Computed values

Li2NaN3C3O3 [Cm]
functional: r2SCAN meta-GGA
remark: doubtful: it includes the strain energy of another functional's geometry
alloy formation enthalpy from the R3m parent compounds NaNCO and LiNCO: 6.658 meV per atom

ilmenite-type MgSnO3 [R-3], (11-20) surface, 10.6 Å film
functional: HSE06 hybrid DFT
theoretical VBM–CBM gap: 2.9 eV
experimental value: MgSnO3 (phase not stated): optical gap = 3.38 eV (film, direct allowed, spray-deposited from 1:1 Mg:Sn solution, annealed at 500 C, Tauc plot)

vacancy-ordered double perovskite HfCs2Cl6 (111), 5.9 Å film
functional: HSE06@PBE
theoretical VBM–CBM gap: 5.9 eV
experimental value: bulk HfCs2Cl6 (Fm-3m): optical gap = 5.6 eV (powder, photoluminescence excitation maximum of the intrinsic 375 nm emission)

ThCr2Si2-type Co2ScSi2
functional: DFT (PBEsol)
ΔEf: -0.8 eV atom⁻¹

Li4NH (001) [I41/a], 7.4 Å film
functional: r2SCAN meta-GGA
E_vac − E_CBM: 1.2 eV

S [P3221], Sb_S center, 1 in 27
functional: DFT (PBE)
remark: doubtful
a-axis lattice constant: 5.160 Å
relative change in volume per atom: 2.758 %

TiHfN [Cmmm]
functional: DFT (PBE)
density of states N(E) averaged over approximately EF ± 0.2 eV: 0.467 states/eV per atom

6R-TaS2
functional: PBE+D3(BJ)
V/N: 18 Å³/atom
experimental value: TaS2 (Fmm2): volume = 35.06 Å³/atom (diffraction)

rutile CrO2 [P42/mnm], Fe_Cr center, 12.5% Fe
functional: DFT (PBEsol)
a-axis lattice constant: 4.384 Å
unit-cell parameter c: 2.877 Å
average bond length at the dopant site (6 nearest neighbors): 1.882 Å
relative change in volume per atom: -0.923 %

GaInSe2 [P-3m1], isolated sheet, 3 layers
functional: DFT-LDA
cleaving energy: 0.2 J/m^2

Ca3MgCl8 [C2/m]
functional: PET-MAD-S 1.6+D3(BJ) (machine-learned potential)
VRH shear modulus G: 11.67 GPa
Young's modulus (Voigt–Reuss–Hill average): 29.35 GPa
highest Γ-point phonon frequency of the simulation cell: 315.1 1/cm
alloy formation enthalpy from the P-3m1 parent compounds MgCl2 and CaCl2: 13.91 meV per atom
Poisson's ratio (Voigt–Reuss–Hill average): 0.257

AlScO3 [R3c]
functional: SCAN
theoretical VBM–CBM gap: 5.2 eV

InScO3 [R3c], neutral V_O center, 40-atom cell, from the pure elements
functional: MACE-MPA-0 (machine-learned potential)
E_form: 4.9 eV

Ag
functional: DFT-LDA
a-axis lattice constant: 4.003 Å
mass per unit volume: 11.17 g/cm³
⟨dNN⟩: 2.831 Å
Ag–neighbour distance averaged over the 12 closest atoms: 2.831 Å
experimental value: a = 4.08 Å, density = 10.5 g/cm³ (pure)

Al2GaInP4 [Pm]
functional: GFN1-xTB (tight binding)
V/N: 23 Å³/atom

SiGe3N4O2 [P1]
functional: DFT (PBE)
mass per unit volume: 4.046 g/cm³
⟨dNN⟩: 1.747 Å
a-axis lattice constant: 5.106 Å
cell length b: 5.477 Å
unit-cell parameter c: 5.481 Å
Ge–neighbour distance averaged over the 4 closest atoms: 1.830 Å